Q: What does DFT (PBEsol) give for IrRbSe$_{2}$ (R3m)?
A: The hole effective mass m$_{h}$* harmonically averaged over directions is 0.867 m0, the isotropic shear modulus μ (Hill approximation) is 33.17 GPa, the E$_{VRH}$ is 84.56 GPa, the elastic tensor component C$_{11}$ is 132.8 GPa and the elastic tensor component C$_{12}$ is 49.25 GPa.

Task: estimate the DFT (r2SCAN) result for Pd$_{2}$Ba$_{2}$SiGe$_{5}$ (Amm2) (+3.6% shear strain between [010] and [100]).
Answer: calculated bandgap 0.00 eV

Q: What does DFT (r2SCAN) give for Ni5Au (P4/mmm)?
A: The formation energy from the elements is 0.10 eV per atom.

Q: What does DFT (PBEsol) give for NbB$_{4}$ (P6$_{3}$/mmc)?
A: The electrical resistivity at 300 K is 15.7 μΩ cm.

Task: estimate the optB86b-vdW result for spinel silicon nitride.
Answer: formation energy from the elements -1.15 eV per atom
In the lab, Si3N4 (Fd-3m) shows a formation enthalpy of -776 kJ/mol (powder, oxide melt drop solution calorimetry).

Task: estimate the PET-MAD-S 1.6 (machine-learned potential) result for CdInSb (P6$_{3}$mc).
Answer: formation energy from the elements 0.04 eV per atom

Task: estimate the PET-OMAD-S+D3(BJ) (machine-learned potential) result for AlS (aluminum monosulfide) (P6$_{3}$/mmc) (at 6 GPa).
Answer: frequency of the lowest Γ-point optical mode (negative values denote imaginary frequencies) 62.20 1/cm

Q: What does rVV10 give for Zr$_{2}$HfS$_{2}$Se$_{4}$ (P3m1) (at 1.5 GPa)?
A: The volume per atom is 24.0 Å3/atom.

Q: What does DFT (r2SCAN) give for Al$_2$BiSe (R$\bar{3}$m)?
A: The mean density of states in a window of roughly ±0.2 eV centred on E$_{F}$ is 0.316 states/eV per atom.

Q: What does hybrid DFT (HSE06) give for VIr3 (Pm-3m) (+3% uniaxial strain along [001])?
A: The mean density of states in a window of roughly ±0.2 eV centred on E$_{F}$ is 0.351 states/eV per atom, the mean carrier speed at the Fermi energy is 6.465 10⁵ m/s and the uniaxial stress σ (positive in tension) is 13.63 GPa.

Q: What does SCAN+rVV10 give for Ga$_{2}$Ni$_{4}$AgCo (I4/mmm)?
A: The calculated bandgap is 0.00 eV.

Q: What does hybrid DFT (HSE06) give for InTlAg$_{2}$I$_{4}$ (P2/m)?
A: The calculated bandgap is 2.34 eV.

Task: estimate the DFT-LDA result for CdAu$_{3}$Y$_{4}$ (P4/mmm) (on the lattice of Y4Au3Zn).
Answer: calculated bandgap 0.00 eV

Q: What does PET-OMAD-S+D3(BJ) (machine-learned potential) give for Ga$_{2}$InAl$_{2}$As$_{5}$ (Cm) (+1.2% biaxial strain in the (010) plane) (remark: without LO-TO splitting)?
A: The highest phonon wavenumber at q = 0 (without LO–TO splitting) is 355 1/cm.

Q: What does DFT (r2SCAN) give for MgSc2HfN4 (P2/m) (+3% uniaxial strain along [100]) (remark: without LO-TO splitting)?
A: The highest phonon wavenumber at q = 0 (without LO–TO splitting) is 673 1/cm.

Task: estimate the DFT (r2SCAN) result for CuPt$_{2}$ (P6$_{3}$/mmc).
Answer: cell length a 2.718 Å, lattice parameter c 13.32 Å, mass per unit volume 17.67 g/cm^3 and average nearest-neighbor distance 2.637 Å

Task: estimate the WC result for AlCuNiIr (F$\bar{4}$3m).
Answer: mean density of states in a window of roughly ±0.2 eV centred on E$_{F}$ 0.474 states/eV per atom and mean carrier speed at the Fermi energy 4.301 10⁵ m/s

Task: estimate the DFT-LDA result for GaSi5 (P-6m2) (on the lattice of GaAl5).
Answer: mean density of states in a window of roughly ±0.2 eV centred on E$_{F}$ 0.441 states/eV per atom

Task: estimate the SOGGA result for IrB (P63/mmc).
Answer: mean density of states in a window of roughly ±0.2 eV centred on E$_{F}$ 0.141 states/eV per atom

Q: What does DFT (PBEsol) give for Al$_{4}$InN$_{5}$ (R$\bar{3}$m) (at 12 GPa) (remark: without LO-TO splitting)?
A: The highest phonon wavenumber at q = 0 (without LO–TO splitting) is 832 1/cm.

Q: What does DFT-LDA give for Ga$_{6}$PAs$_{5}$ (P3m1)?
A: The calculated E$_{g}$ (direct) is 0.524 eV.

Task: estimate the r2SCAN+SOC result for PdTlKClBr$_{3}$ (Pm).
Answer: effective mass of electrons 0.83 m0

Q: What does r2SCAN-L give for Sn$_{2}$CdSe$_{2}$Te (P3m1)?
A: The mean density of states in a window of roughly ±0.2 eV centred on E$_{F}$ is 0.024 states/eV per atom.

Task: estimate the DFT (PBEsol) result for GaCu$_{2}$ScO$_{4}$ (P$\bar{3}$m1) (+2.25% biaxial strain in the (0001) plane).
Answer: energy difference ΔE with respect to the unstrained lattice 8.095 meV atom⁻¹ and average in-plane stress (tensile positive) 5.016 GPa

Task: estimate the DFT (r2SCAN) result for SnScMg$_{2}$ (P4/mmm) (+2.4% biaxial strain in the (001) plane).
Answer: strain perpendicular to the (001) plane -1.239 %

Q: What does GFN1-xTB (tight binding) give for In$_{4}$GaAs$_{3}$P$_{2}$ (R3m) (at 3 GPa)?
A: The volume per atom is 25.1 Å3/atom.

Q: What does hybrid DFT (HSE06) give for Zn$_{4}$MgSr (P6/mmm)?
A: The mean density of states in a window of roughly ±0.2 eV centred on E$_{F}$ is 0.345 states/eV per atom.

Q: What does DFT (r2SCAN) give for high-temperature Ru$_{2}$Ge$_{3}$ (+3% biaxial strain in the (001) plane)?
A: The cell length a is 5.909 Å, the lattice parameter c is 9.044 Å, the mass per unit volume is 8.835 g/cm^3, the average nearest-neighbor distance is 2.441 Å, the shortest bond length from Ru to its first coordination sphere is 2.415 Å and the d$_{max}$ from Ru to its first coordination shell is 2.721 Å.
In the lab, unstrained Ru2Ge3 (P-4c2) shows a = 5.67, c = 9.184 Å (diffraction). In the lab, unstrained Ru2Ge3 (orthorhombic, Pbcn) shows a density of 9.23 g/cm³.

Q: What does DFT-LDA give for In$_{2}$BaO$_{4}$ (Fd$\bar{3}$m) (at 1.5 GPa)?
A: The calculated bandgap is 1.58 eV.
Experiment gives In2BaO4 (monoclinic, P21/c) at ambient pressure a band gap of 2.8 eV (powder, diffuse reflectance).

Task: estimate the hybrid DFT (HSE06) result for BiZr$_{2}$NaTe$_{2}$ (R$\bar{3}$m).
Answer: mean density of states in a window of roughly ±0.2 eV centred on E$_{F}$ 0.311 states/eV per atom

Task: estimate the hybrid DFT (HSE06) result for TaCo2In (Fm-3m).
Answer: volume per atom 14.7 Å3/atom

Task: estimate the DFT (PBEsol) result for Al$_{4}$PAs$_{2}$Sb (R3m) (+1% uniaxial strain along [0001]).
Answer: frequency of the lowest Γ-point optical mode (negative values denote imaginary frequencies) 47.68 1/cm, isotropic average of the lattice thermal conductivity tensor at 300 K 25.14 W m⁻¹ K⁻¹, basal-plane (⊥ c) lattice thermal conductivity at T = 300 K 30.05 W m⁻¹ K⁻¹ and mean κ$_{lat}$ of the monoisotopic crystal at T = 300 K 25.33 W m⁻¹ K⁻¹